r²SCAN, from the optical spectrum run on CaLaInO2 (I4mm) finished: ħω_p (Drude) = 4.08 eV
r²SCAN+U run on Cu4Ge9O20 (I41/a) finished: formation energy = -1.57 eV atom⁻¹
Meep, on r²SCAN run on CaTi2O4 (Cmcm) finished: WGP extinction ratio at 193 nm = 30.5 dB, wire-grid transmission for the passed polarisation at 193 nm = 29 %
r²SCAN run on RaSn2 (P-3m1) finished: magnetic moment = 0.00 μB/atom
r²SCAN run on LaFeC2 (100) surface (Amm2) finished: surface energy γ = 1.54 J m-2
HSE06 run on KNaSn2Sb2 (P3m1) finished: calculated electronic band gap = 0.46 eV
r²SCAN+rVV10 run on ScAsS3 (Pnma) finished: modulus of rigidity = 22 GPa, elastic modulus (E) = 48 GPa
r²SCAN run on rock-salt PaAs finished: D_calc = 10.52 g/cc, energy relative to competing phases = -166 meV per atom, cohesive energy = 5.83 eV atom⁻¹, DOS at EF = 0.82 per eV per atom
r²SCAN run on CuAu-ordered Ga0.5Al0.5N, temperature: 300 finished: highest principal lattice thermal conductivity (LTC) at 300 K from an r2SCAN phonon BTE calculation = 158.41 W m-1 K-1, isotope-pure κph at T = 300 K, averaged over directions (BTE, r2SCAN) = 154.72 W m-1 K-1, Γ_4ph/Γ_total of heat-carrying phonons at 300 K (r2SCAN, BTE) = 2.1 %, MFP below which phonons contribute 50% of κ_lat at 300 K (r²SCAN, BTE) = 326.4 nm, lattice contribution to the thermal conductivity along a at 300 K (Boltzmann transport, r2SCAN functional) = 158.41 W m-1 K-1, lattice thermal cond. κ_latt ∥ b (T = 300 K, r2SCAN, Boltzmann eq.) = 158.41 W m-1 K-1
HSE06 with spin-orbit coupling run on Rb4Pd2PoSe2S (Pmm2) finished: Eg (HSE06+SOC) = 0.53 eV, HSE06 spin splitting at the valence band maximum = 449 meV, linear spin-splitting coefficient at the valence band maximum (HSE06) = 1.84 eV Å, HSE06 Rashba fraction of the VBM spin texture = 50 %, uniaxial share of the spin texture around the valence band maximum, calculated with HSE06 = 100 %, overall single-axis fraction of the VBM spin texture (HSE06) = 100 %
r²SCAN run on NaCu2SiS2F3 (11-2) surface (P2) finished: surface energy γ = 0.41 J m-2
HSE06 run on cinnabar mercury telluride finished: calculated smallest direct gap = 1.44 eV [observed: HgTe (F-43m): band gap 0 eV (a semimetal, at an unstated temperature)]
HSE06 run on GeSe2 (germanium diselenide) (I-42d) finished: volume per atom = 28.7 Å^3/atom
r²SCAN run on HfNbP (Pnma) finished: bulk modulus = 186 GPa
r²SCAN run on Co2P (Pnma), (102) surface finished: WF = 4.65 eV
r²SCAN run on Y2SiO4(CO3) (P-1) finished: D_calc = 4.36 g/cc, energy relative to competing phases = -25 meV per atom, cohesive energy = 6.79 eV atom⁻¹ [observed: density 4.47 g/cm³ (iimoriite)]
r²SCAN run on Li2CaAs (R3m) finished: modulus of rigidity = 28 GPa, elastic modulus (E) = 67 GPa
r²SCAN run on ordered Ge0.5Si0.5P (R3m) finished: formation energy = -0.09 eV atom⁻¹
r²SCAN run on Fe4RuSi5 (P4/mmm) finished: volume per atom = 10.6 Å^3/atom
AMSET without the carriers' screening of phonons (r²SCAN's bands fitted to HSE06's, with spin-orbit coupling) run on Be3P2 (beryllium phosphide) (P213), temperature: 300, bands: hse06, carriers: electrons, doping: 19 finished: μe (AMSET, 300 K) = 138 cm²/Vs, second-best-axis μn at 300 K computed with AMSET = 138 cm²/Vs, fraction of electron scattering due to polar phonons in the pure crystal at 300 K = 65 %, intrinsic electron–polar-phonon scattering rate at 300 K = 12.0 per ps, μn from AMSET at 300 K and 10¹⁹ electrons/cm³ = 64 cm²/Vs, n-type electrical conductivity from AMSET at a carrier density of 10¹⁹ cm⁻³ and T = 300 K = 102 S/cm
HSE06 run on Be2AlPN4 (P-4m2) finished: calculated smallest direct gap = 2.62 eV, D_calc = 3.26 g/cc
r²SCAN+rVV10 run on TlInGaI3 (110) surface (P21/m) finished: surface energy γ = 0.26 J m-2
r²SCAN+rVV10 run on Sb4O5Cl2 (P21/c) finished: magnetic moment = 0.00 μB/atom
r²SCAN run on IrBO3 (R-3c), temperature: 300 finished: highest principal lattice thermal conductivity (LTC) at 300 K from an r2SCAN phonon BTE calculation = 75.77 W m-1 K-1, isotope-pure κph at T = 300 K, averaged over directions (BTE, r2SCAN) = 74.57 W m-1 K-1, Γ_4ph/Γ_total of heat-carrying phonons at 300 K (r2SCAN, BTE) = 3.0 %, MFP below which phonons contribute 50% of κ_lat at 300 K (r²SCAN, BTE) = 168.3 nm, lattice contribution to the thermal conductivity along a at 300 K (Boltzmann transport, r2SCAN functional) = 75.77 W m-1 K-1, lattice thermal cond. κ_latt ∥ b (T = 300 K, r2SCAN, Boltzmann eq.) = 75.77 W m-1 K-1